Computed values

BPSe₄ in I-4 | DFT (r2SCAN) | r2SCAN-calculated gap in the absence of spin-orbit effects: 1.50 eV
wolframite-type GaTaO₄ | DFT (r2SCAN) | r2SCAN-calculated gap in the absence of spin-orbit effects: 4.09 eV; vs experimental value: band gap 4.61 eV (powder, diffuse reflectance)
ordered K₀.₂₅Na₀.₇₅CdF₃ in Im-3 | DFT (r2SCAN) | r2SCAN-calculated gap in the absence of spin-orbit effects: 4.03 eV
AuAlTe₂ in Pccm | DFT (r2SCAN) | r2SCAN-calculated gap in the absence of spin-orbit effects: 1.19 eV